Simulation summary

crystal, space group, case, functional, remark, result, experimental value
K4H3Cl, Cmmm, "S substituting for Cl, 1 in 8", r2SCAN, -, calculated widest DOS gap near the Fermi level E_F 3.862 eV; calculated electronic gap between occupied and empty levels 0.230 eV, -
rhombohedral ordered PbSe0.5Te0.5, "R3m, #160", -, PBEsol, -, calculated widest DOS gap near the Fermi level E_F 0.556 eV; calculated electronic gap between occupied and empty levels 0.556 eV, "PbSe0.5Te0.5 (alloy, Fm-3m): band gap 0.3 eV (300 K, optical gap)"
trigonal Ga5Al3Te3Se5, "P3m1, #156", -, MS0, -, calculated widest DOS gap near the Fermi level E_F 0.818 eV; calculated electronic gap between occupied and empty levels 0.818 eV, -
Zr3S5Te, -, 2D sheet, r²SCAN+D3(BJ), -, calculated widest DOS gap near the Fermi level E_F 1.139 eV; calculated electronic gap between occupied and empty levels 1.139 eV, -
ZrTiPt2Si2, R3m, "neutral Pt vacancy (next to 4 Si, 3 Ti and 1 Zr), 24-atom cell", LDA, -, calculated widest DOS gap near the Fermi level E_F 0.770 eV; calculated electronic gap between occupied and empty levels 0.770 eV, -
Bi2STeI2, -, "neutral antisite S on the Te sublattice in a sheet, 36-atom host supercell", r²SCAN+D4, -, calculated widest DOS gap near the Fermi level E_F 1.741 eV; calculated electronic gap between occupied and empty levels 1.741 eV, -
scheelite ZrGeO4, -, "Zr-site Cd, sublattice concentration 1/4", AM05, -, calculated widest DOS gap near the Fermi level E_F 3.712 eV; calculated electronic gap between occupied and empty levels 0.000 eV, -
orthorhombic ordered Zr0.75Ti0.25O2, "Cmmm, #65", -, DD-RSH-CAM, -, calculated widest DOS gap near the Fermi level E_F 5.364 eV; calculated electronic gap between occupied and empty levels 5.364 eV, -
triclinic CuFeCl3Br, "P1, #1", "neutral missing Cl atom (site 3 of 3), 24-atom host supercell", PBEsol, "doubtful: the moment doesn't fit the electron count, so bands are partly filled on this k-mesh", calculated widest DOS gap near the Fermi level E_F 0.602 eV; calculated electronic gap between occupied and empty levels 0.000 eV, -
CsSrCl3, P4/mbm, -, HSE06, -, calculated widest DOS gap near the Fermi level E_F 6.475 eV; calculated electronic gap between occupied and empty levels 6.475 eV, -
PtS4F, P-1, "Cl substituting for F, 1 in 4", DD-r²SCANH, -, calculated widest DOS gap near the Fermi level E_F 2.782 eV; calculated electronic gap between occupied and empty levels 2.782 eV, -
ScZn3GaO6, R3m, "neutral O vacancy (site 3 of 6), 33-atom cell", HSE12, -, calculated widest DOS gap near the Fermi level E_F 2.087 eV; calculated electronic gap between occupied and empty levels 2.087 eV, -
orthorhombic ordered Si0.5Ge0.5, "Imm2, #44", -, LAK, -, calculated widest DOS gap near the Fermi level E_F 1.031 eV; calculated electronic gap between occupied and empty levels 1.031 eV, "Si0.5Ge0.5 (alloy, amorphous): optical gap 1.45 eV (film, hydrogenated a-Si,Ge:H, about 50 at.% Ge, glow discharge, Tauc plot)"
rhombohedral AgInSe2, "R-3m, #166", "Ag-site vanadium, sublattice concentration 1/7", HISS, "doubtful: the moment doesn't fit the electron count, so bands are partly filled on this k-mesh", calculated widest DOS gap near the Fermi level E_F 0.479 eV; calculated electronic gap between occupied and empty levels 0.000 eV; total spin magnetic moment of the cell 3 Bohr magnetons; maximum local spin moment 2.792 Bohr magnetons, "undoped AgInSe2 (chalcopyrite, I-42d): band gap 1.24 eV (300 K)"
hexagonal SrTa4O11, "P6322, #182", "Ta-site Ir (site 2 of 2), sublattice concentration 1/8", vdW-DF-C09, -, calculated widest DOS gap near the Fermi level E_F 1.729 eV; calculated electronic gap between occupied and empty levels 0.422 eV, -
K2NiF4-type Ca2SiO4, -, "Ca-site Mg, sublattice concentration 1/10", rSCAN, -, calculated widest DOS gap near the Fermi level E_F 5.032 eV; calculated electronic gap between occupied and empty levels 5.032 eV, -
Ga2AlP2As, Pmm2, "Si substituting for Al (next to 2 As and 2 P), 1 in 4", r2SCAN, -, calculated widest DOS gap near the Fermi level E_F 1.358 eV; calculated electronic gap between occupied and empty levels 0.000 eV, -
Cs2Hg3Se4, C2/m, "neutral Se-on-Hg antisite (next to 2 Se), 36-atom cell", GW (G0W0@PBE), -, calculated widest DOS gap near the Fermi level E_F 1.862 eV; calculated electronic gap between occupied and empty levels 1.862 eV, undoped Cs2Hg3Se4 (Ibam): band gap 2.6 eV
ilmenite LiNbO3, -, -, PBEsol, -, calculated widest DOS gap near the Fermi level E_F 3.965 eV; calculated electronic gap between occupied and empty levels 3.965 eV, LiNbO3 (R3c): band gap 4.0 eV (approximate value)
Cs2SnZn2Te4, P-1, "neutral Sn interstitial, 27-atom cell", HSE12s+SOC, -, calculated widest DOS gap near the Fermi level E_F 0.645 eV; calculated electronic gap between occupied and empty levels 0.645 eV, -
orthorhombic Ag2O3, "Fdd2, #43", -, DD-r²SCANH, -, calculated widest DOS gap near the Fermi level E_F 1.395 eV; calculated electronic gap between occupied and empty levels 1.395 eV, -
orthorhombic Rb2Co2NiS4, "Fmmm, #69", "neutral antisite Ni on the Co sublattice, 36-atom host supercell", HSE06, -, calculated widest DOS gap near the Fermi level E_F 2.059 eV; calculated electronic gap between occupied and empty levels 2.059 eV; total spin magnetic moment of the cell 7 Bohr magnetons; maximum local spin moment 1.074 Bohr magnetons, -
rhombohedral KRhO2, "R-3m, #166", -, M06-2X, -, calculated widest DOS gap near the Fermi level E_F 7.054 eV; calculated electronic gap between occupied and empty levels 7.054 eV, -
GaAlTeSe, P3m1, -, LDA, -, calculated widest DOS gap near the Fermi level E_F 0.518 eV; calculated electronic gap between occupied and empty levels 0.518 eV, -
triclinic In2Ga5P2As5, "P1, #1", -, vdW-DF, -, calculated widest DOS gap near the Fermi level E_F 0.540 eV; calculated electronic gap between occupied and empty levels 0.540 eV, -
tetragonal Ga2Te5, "I4/m, #87", -, DD-RSH-CAM, -, calculated widest DOS gap near the Fermi level E_F 1.605 eV; calculated electronic gap between occupied and empty levels 1.605 eV, "Ga2Te5 (I4/m): smallest direct gap 1.36 eV (film, optical absorption corrected for scattering)"
Na3CrCl6, P-31c, "Br substituting for Cl, 1 in 24", PBEsol, -, calculated widest DOS gap near the Fermi level E_F 1.859 eV; calculated electronic gap between occupied and empty levels 1.859 eV, -
orthorhombic Cd4Hg2S3Se3, "Pmm2, #25", "Cd-site Au (site 4 of 4), sublattice concentration 1/8", HSE06, -, calculated widest DOS gap near the Fermi level E_F 0.672 eV; calculated electronic gap between occupied and empty levels 0.000 eV, -
Mg3CdO4, Pmn21, "Ga substituting for Mg (site 1 of 2), 1 in 12", r²SCAN-L, -, calculated widest DOS gap near the Fermi level E_F 2.190 eV; calculated electronic gap between occupied and empty levels 0.000 eV, -
hexagonal ZrSSe, "P63mc, #186", "neutral missing Se atom, 24-atom host supercell", HSE06+D3(BJ), "doubtful: a hybrid seldom loses a moment, so this one has probably kept a false state from its start", calculated widest DOS gap near the Fermi level E_F 1.015 eV; calculated electronic gap between occupied and empty levels 0.071 eV; total spin magnetic moment of the cell 0.000 Bohr magnetons; maximum local spin moment 0.002 Bohr magnetons, "undoped ZrSSe (alloy, P-3m1): band gap 1.32 eV (optical absorption)"
tetragonal K2UO4, "I4/mmm, #139", -, RS-DDH, -, calculated widest DOS gap near the Fermi level E_F 5.091 eV; calculated electronic gap between occupied and empty levels 5.091 eV, -
PbTiO3, C2/c, "P substituting for O (site 2 of 3), 1 in 24", HISS, doubtful, calculated widest DOS gap near the Fermi level E_F 1.869 eV, -